Computed values

r²SCAN run on Al3Ni12Cr (#123) finished: shear modulus μ = 103 GPa, modulus of elasticity = 263 GPa, Poisson's ratio = 0.28, density ρ = 7.95 g/cc, modulus of hydrostatic compression = 201 GPa, universal anisotropy index A^U = 1.1
r²SCAN shifted to the HSE06 gap run on SrPdF6 (R-3m) finished: static index of refraction (electronic only) = 1.73, high-frequency dielectric constant = 3.01, index of refraction at 589 nm = 1.77, double refraction at long wavelengths = 0.098, birefringence at a wavelength of 589 nm = 0.106, constringence = 30
r²SCAN run on Ru7Ti4Ge6 (#229) finished: interband imaginary permittivity ε″ at 3 eV = 21, interband imaginary permittivity ε″ at 5 eV = 9.0
r²SCAN run on Co4FeSc (#216) finished: R at λ = 450 nm = 60 %, R at λ = 550 nm = 57 %, R at λ = 633 nm = 64 %, R at λ = 650 nm = 65 %
r²SCAN run on IrLa2 (#36) finished: number of 5d electrons per lanthanum atom in filled states = 2.2, normalized first moment of the occupied La 5d projected density of states about E_F = -1.98 eV, number of 4f electrons per lanthanum atom in filled states = 0.2, normalized first moment of the occupied La 4f projected density of states about E_F = -1.96 eV, number of 5d electrons per iridium atom in filled states = 8.0, normalized first moment of the occupied Ir 5d projected density of states about E_F = -2.57 eV
r²SCAN+rVV10 run on C8H10O3 (#2) finished: number of 2p electrons per carbon atom in filled states = 2.7, C 2p-band center vs. VBM (occupied states) = -5.41 eV, number of 1s electrons per hydrogen atom in filled states = 0.7, H 1s-band center vs. VBM (occupied states) = -6.03 eV, number of 2p electrons per oxygen atom in filled states = 4.5, O 2p-band center vs. VBM (occupied states) = -5.39 eV
r²SCAN+rVV10 run on Bi3Li2KSe6 (#12) finished: principal component of the electric field gradient at the potassium site = -0.95 ×10²¹ V/m², asymmetry parameter of the electric field gradient at K = 0.67, absolute value of the nuclear quadrupole coupling constant of potassium = 1.38 MHz, frequency of the uppermost K NQR line = 0.741 MHz, principal component of the electric field gradient at the lithium site = -0.055 ×10²¹ V/m², asymmetry parameter of the electric field gradient at Li = 0.61
r²SCAN run on SnNi2Ca2 (#15) finished: number of 3d electrons per nickel atom in filled states = 9.0, normalized first moment of the occupied Ni 3d projected density of states about E_F = -1.61 eV, number of 5s electrons per tin atom in filled states = 1.6, normalized first moment of the occupied Sn 5s projected density of states about E_F = -7.78 eV, number of 5p electrons per tin atom in filled states = 3.7, normalized first moment of the occupied Sn 5p projected density of states about E_F = -2.76 eV
r²SCAN run on AgRb2PS4 (#2) finished: non-SOC r2SCAN band gap = 2.72 eV; vs measured: band gap 2.6 eV (298 K, diffuse reflectance)
r²SCAN run on FeCr5Ta6 (#71) finished: number of 5d electrons per tantalum atom in filled states = 4.0, normalized first moment of the occupied Ta 5d projected density of states about E_F = -2.32 eV, number of 3d electrons per chromium atom in filled states = 5.2, normalized first moment of the occupied Cr 3d projected density of states about E_F = -1.59 eV, number of 3d electrons per iron atom in filled states = 6.9, normalized first moment of the occupied Fe 3d projected density of states about E_F = -1.95 eV
r²SCAN+rVV10 shifted to the HSE06 gap run on C14H15N3O4S (#2) finished: real part of the refractive index at 589 nm with the electric field 36° off the b axis = 1.81, principal index of refraction at λ = 589 nm with vibration direction 21° from c = 1.90, RI at 589 nm (almost normal to the bc plane) = 1.97
r²SCAN+rVV10 run on CBrF3 (P21/c) finished: volume = 17 Å3/atom; vs measured: volume 17.63 Å³/atom (2 K, diffraction)
r²SCAN run on Sc6CN2S3 (#12) finished: average Bader volume of Sc = 9.7 Å³, average Bader volume of C = 17.6 Å³, average Bader volume of N = 15.7 Å³, average Bader volume of S = 22.6 Å³
r²SCAN run on InRh4Ca2Ge3 (#115) finished: Fermi-level DOS projected onto Ca 3d orbitals (per eV per Ca atom) = 0.25, Fermi-level DOS projected onto Rh 4d orbitals (per eV per Rh atom) = 0.44, Fermi-level DOS projected onto In 5s orbitals (per eV per In atom) = 0.065, Fermi-level DOS projected onto In 5p orbitals (per eV per In atom) = 0.36, Fermi-level DOS projected onto Ge 4s orbitals (per eV per Ge atom) = 0.047, Fermi-level DOS projected onto Ge 4p orbitals (per eV per Ge atom) = 0.35
r²SCAN run on InPdZr (#189) finished: number of 5p electrons per indium atom in filled states = 2.4, normalized first moment of the occupied In 5p projected density of states about E_F = -2.85 eV
r²SCAN+U run on SnFeNi2O6 (#146) finished: density of states at the Fermi energy including spin-orbit interaction = 0.19 per eV per atom
r²SCAN run on Al3RuY8 (#186), 99Ru Mössbauer spectroscopy finished: ruthenium isomer shift referenced to metallic ruthenium = 0.14 mm/s, Ru Mössbauer quadrupole coupling constant e²qQ = 0.11 mm/s, principal component of the electric field gradient at the ruthenium site = 1.45 ×10²¹ V/m², asymmetry parameter of the electric field gradient at Ru = 0.00
r²SCAN run on RuRhBa2O6 (#12) finished: plasma energy = 0.99 eV, rms band velocity at the Fermi level = 2.44 ×10⁵ m/s, ρλ = 140 ×10⁻¹⁶ Ω m², ω_p,min = 0.66 eV, plasma frequency along the direction where it is highest = 1.13 eV, ρλ along the most favorable axis = 117 ×10⁻¹⁶ Ω m²
r²SCAN run on Ag4Au3In (C2/m) finished: interband imaginary permittivity ε″ at 0.5 eV = 93, interband imaginary permittivity ε″ at 0.75 eV = 39, interband imaginary permittivity ε″ at 1 eV = 19, interband imaginary permittivity ε″ at 1.25 eV = 15, interband imaginary permittivity ε″ at 1.5 eV = 11, interband imaginary permittivity ε″ at 2 eV = 5.4
r²SCAN run on HfCrAgS4 (#8) finished: m_e* (DOS) = 2.0 m₀, effective density of states in the conduction band at 300 K = 7.2e+19 cm⁻³, energy offset of the next same-spin conduction band = 0.03 eV, effective hole mass = 0.75 m₀, valence-band density-of-states effective mass = 0.93 m₀, effective density of states in the valence band at 300 K = 2.2e+19 cm⁻³
r²SCAN+U run on Mn2WO5 (C2/c) finished: electron effective mass at 10° from the c axis = 0.99 m₀, m_e* along b = 1.9 m₀, effective electron mass at 10° to the a* axis = 4.0 m₀
HSE run on C12H9O3PSe (#161) finished: calculated smallest direct band-gap energy E_g,dir = 4.19 eV, calculated energy gap including spin-orbit interaction = 4.09 eV
r²SCAN+rVV10 run on BaCeAgSeS2 (Cmcm) finished: principal component of the electric field gradient at the silver site = 3.75 ×10²¹ V/m², asymmetry parameter of the electric field gradient at Ag = 0.89, principal component of the electric field gradient at the barium site = -3.17 ×10²¹ V/m², asymmetry parameter of the electric field gradient at Ba = 0.63, absolute value of the nuclear quadrupole coupling constant of barium = 18.1 MHz, frequency of the uppermost Ba NQR line = 9.63 MHz
r²SCAN+rVV10 run on GdFrSe4 (#125) finished: formation energy = -1.3 eV atom⁻¹